SnGeSb4Te8 (space group Cm, no. 8), sheet, thickness 1 layer
functional: PBE+D3
remark: doubtful: it includes the strain energy of another functional's geometry
ΔE_f: -0.1 eV atom⁻¹

Nb2CrFe (space group P4/mmm)
functional: DFT (PBEsol)
ΔE_f: 0.0 eV atom⁻¹

tetragonal silicon disulfide (space group I-42d, no. 122)
functional: SevenNet-0 (machine-learned potential)
ΔE_f: -0.6 eV atom⁻¹
lab value: SiS2 (Ibam): formation enthalpy -250 kJ/mol (298 K, thermochemical tables)

Pt10Tl2AsP (space group Pmmm, no. 47)
functional: DFT (PBEsol)
ΔE_f: -0.2 eV atom⁻¹

HfSn3Ge2Si2O16 (space group P1, no. 1)
functional: DFT (PBEsol)
ΔE_f: -2.1 eV atom⁻¹

PbSi2N4 (space group Pm, no. 6)
functional: PBE+D3(BJ)
remark: doubtful: it includes the strain energy of another functional's geometry
ΔE_f: -0.2 eV atom⁻¹

Sc2GaN3 (space group P-3m1, no. 164)
functional: PET-OMat-S (machine-learned potential)
ΔE_f: -1.3 eV atom⁻¹

InSbSeTe2 (space group R3m, no. 160)
functional: revPBE+D3
remark: doubtful: it includes the strain energy of another functional's geometry
ΔE_f: -0.3 eV atom⁻¹

SnBiSbTe4 (space group R3m, no. 160)
functional: optB88-vdW
remark: doubtful: it includes the strain energy of another functional's geometry
ΔE_f: -0.2 eV atom⁻¹

SnGeS2Se2 (space group Pm), sheet, 1 layer
functional: PET-MAD-S 1.6+D3(BJ) (machine-learned potential)
ΔE_f: -0.3 eV atom⁻¹

In4Al2N4AsP (space group Cm, no. 8)
functional: DFT (PBEsol)
ΔE_f: -0.2 eV atom⁻¹

Ni3Sn-type MoRh3
functional: DFT (PBEsol)
remark: doubtful: it includes the strain energy of another functional's geometry
ΔE_f: -0.3 eV atom⁻¹

MnGaAlSe4 (space group R3m, no. 160)
functional: PBE+D3(BJ)
ΔE_f: -0.5 eV atom⁻¹

IrRuO4 (space group Cmmm, no. 65)
functional: LAK
ΔE_f: -1.2 eV atom⁻¹

Mg3Zn3TeSe5 (space group P31m, no. 157)
functional: revTPSS
remark: doubtful: it includes the strain energy of another functional's geometry
ΔE_f: -0.9 eV atom⁻¹

Zr2TiN3 (space group Immm)
functional: DFT (PBEsol)
ΔE_f: -1.9 eV atom⁻¹